DFT results

crystal & symmetry & case & functional & result & measured \\
\hline
CdZnGeO4 & Cm & neutral O vacancy (site 1 of 8), 28-atom cell & r²SCAN & calculated largest spacing between adjacent energy levels near the Fermi level 1.071 eV; calculated energy separation between the highest filled and lowest empty states 1.071 eV & - \\
MgTe & R3̄m, #166 & Bi_{Mg}, 1 in 14 & HSE06+D3(BJ) & calculated largest spacing between adjacent energy levels near the Fermi level 0.850 eV; calculated energy separation between the highest filled and lowest empty states 0.850 eV; cell spin magnetic moment 1 Bohr magnetons; max. atomic spin moment ms 0.359 Bohr magnetons & undoped MgTe (phase not stated): band gap = 3.5 eV (approximate) \\
Ag₂SnSiTe₄ & Fmm2, #42 & neutral Snᵢ, 32-atom cell & RS-DDH & calculated largest spacing between adjacent energy levels near the Fermi level 0.666 eV; calculated energy separation between the highest filled and lowest empty states 0.666 eV & - \\
wurtz-stannite Ag₂CdSnS₄ & - & Pb_{Ag}, 1 in 8 & HSE06 & calculated largest spacing between adjacent energy levels near the Fermi level 1.451 eV; calculated energy separation between the highest filled and lowest empty states 0.000 eV & - \\
ScIn₃GaN₅ & Imm2, #44 & Ge_{In} (site 1 of 3), 1 in 15 & HSE06 & calculated largest spacing between adjacent energy levels near the Fermi level 1.194 eV; calculated energy separation between the highest filled and lowest empty states 0.000 eV & - \\
MgAl₄O₇ & C2/c, #15 & neutral Mgᵢ, 48-atom cell & HSE06 & calculated largest spacing between adjacent energy levels near the Fermi level 4.048 eV; calculated energy separation between the highest filled and lowest empty states 2.208 eV & - \\
Cd₅HgTe₆ & P1, #1 & neutral V_{Te} (site 1 of 6), 24-atom cell & HSE06 & calculated largest spacing between adjacent energy levels near the Fermi level 1.292 eV; calculated energy separation between the highest filled and lowest empty states 1.292 eV & - \\
rhombohedral BiFeO₃ & - & Pt_{Fe}, 1 in 8 & PBEsol & calculated largest spacing between adjacent energy levels near the Fermi level 0.572 eV; calculated energy separation between the highest filled and lowest empty states 0.000 eV & - \\
MnSe & I4̄m2, #119 & - & r²SCAN & calculated largest spacing between adjacent energy levels near the Fermi level 2.257 eV; calculated energy separation between the highest filled and lowest empty states 2.257 eV & MnSe (NaCl type, Fm-3m): band gap = 2.5 eV \\
Sc₄C₃ & I4̄3d, #220 & Y_{Sc}, 1 in 32 & HSE06 & calculated largest spacing between adjacent energy levels near the Fermi level 1.032 eV; calculated energy separation between the highest filled and lowest empty states 1.032 eV & - \\
stannite-type Cu₂CdGeTe₄ & - & Pd_{Cd}, 1 in 4 & HSE06 & calculated largest spacing between adjacent energy levels near the Fermi level 0.214 eV; calculated energy separation between the highest filled and lowest empty states 0.000 eV & - \\
IrPTe & Pca2₁, #29 & S_{P}, 1 in 8 & MS1 & calculated largest spacing between adjacent energy levels near the Fermi level 0.624 eV; calculated energy separation between the highest filled and lowest empty states 0.000 eV & - \\
In₃GaSe₂S₂ & Pm, #6 & neutral Ga_{In} (next to 1 In, 1 S and 2 Se), 32-atom cell & HSE06+D3(BJ) & calculated largest spacing between adjacent energy levels near the Fermi level 1.427 eV; calculated energy separation between the highest filled and lowest empty states 1.427 eV & - \\
Sb₄S₃Se₃ & P2₁/m, #11 & - & LDA & calculated largest spacing between adjacent energy levels near the Fermi level 0.809 eV; calculated energy separation between the highest filled and lowest empty states 0.809 eV & Sb4S3Se3 (alloy, Pnma): band gap = 1.33 eV (nanostructure, optical absorption) \\
Na₂LaSbTe₄ & P2/m, #10 & S_{Te} (next to 1 La, 3 Na and 2 Sb), 1 in 16 & RS-DDH & calculated largest spacing between adjacent energy levels near the Fermi level 1.303 eV; calculated energy separation between the highest filled and lowest empty states 1.303 eV & - \\
CdTlN₃O₆ & R3, #146 & - & r²SCAN+SOC & calculated largest spacing between adjacent energy levels near the Fermi level 2.329 eV; calculated energy separation between the highest filled and lowest empty states 2.329 eV & - \\